## RbInBiH (space group R3m)
HSE06 results
remark: doubtful
directionally averaged hole effective mass (harmonic mean): 0.068 mₑ

## tetragonal intermetallic RhPt$_{8}$ (space group I4/mmm, no. 139), uniaxial strain ε = +1.5% along [001]
HSE06 results
calculated energy band gap: 0.0 eV

## wurtzite indium(III) antimonide
AM05 results
calculated energy band gap: 0.0 eV
measured: InSb (sphalerite, F-43m): band gap 0.17 eV (300 K, direct)

## InB6As7 (space group R3)
GFN1-xTB (tight binding) results
remark: without LO-TO splitting
highest phonon wavenumber at q = 0 (without LO–TO splitting): 671 cm^-1

## PbCd2ZnSe4 (space group P1), Cm order with 54% unlike pairs
HSE06 results
theoretical density: 5.997 g/cm³
mean NN distance: 2.583 Å

## C28H16N2 (space group C2/c), at 1.5 GPa
HSE06+D3 results
d$_{max}$ from C to its first coordination shell: 1.425 Å
volume strain ε$_{V}$: -9.776 %

## trigonal intermetallic MnFe$_{3}$Al$_{2}$ (space group P$\bar{3}$m1, no. 164)
r²SCAN results
DOS within ~0.4 eV of E$_{F}$: 0.897 states/eV per atom
spin polarization near the Fermi level: -53.16 %
maximum local spin moment: 2.940 μ_B

## monoclinic magnesium tantalum oxide Mg$_{2}$Ta$_{3}$O$_{8}$ (space group C2/m, no. 12)
MACE-MPA-0 (machine-learned potential) results
average volume per atom: 12 Å^3/atom

## tetragonal CuBS$_{2}$ (space group I$\bar{4}$2d, no. 122), (100)-plane biaxial strain: -0.8%
HSE06 results
average volume per atom: 14 Å^3/atom

## rhombohedral TaSiC$_{2}$ (space group R3m, no. 160)
LDA results
heat of formation: 0.4 eV per atom

## monoclinic Mg$_{2}$Pb$_{2}$S$_{2}$TeSe (space group Pm, no. 6)
PBEsol results
strong-absorption onset (α = 10 μm⁻¹): 2.013 eV
reflectance R at λ = 589 nm: 39.22 %
refractive index n (λ = 589 nm): 4.153
refractive index n (λ = 193 nm): 1.590
optical extinction coefficient at a wavelength of 193 nm: 1.855

## La2CuIrAs2O2 (space group P-4m2)
MACE-MPA-0 (machine-learned potential) results
average volume per atom: 18 Å^3/atom

## rhombohedral Pd$_{3}$Ni$_{3}$Ag$_{2}$AuGa$_{6}$ (space group R3, no. 146)
PET-OMat-S (machine-learned potential) results
average volume per atom: 16 Å^3/atom

## Eu4PdCuZn2 (space group P-6m2)
BEEF-vdW results
total magnetic moment per atom: 3.8 Bohr magnetons per atom

## BaEr2NiO5 (space group Immm)
PBEsol results
lattice parameter along the a axis: 3.699 Å
unit-cell edge length b: 5.690 Å
c-axis length: 11.15 Å
theoretical density: 8.639 g/cm³
mean NN distance: 2.167 Å
measured: a = 3.747, b = 5.737, c = 11.283 Å (294 K, diffraction, on the paper's own axes)

## cubic intermetallic CrMn$_{2}$Co (space group Fm$\bar{3}$m, no. 225), +2.4% biaxial strain in (110), no Poisson relaxation
r²SCAN results
average in-plane stress (tensile positive): 2.394 GPa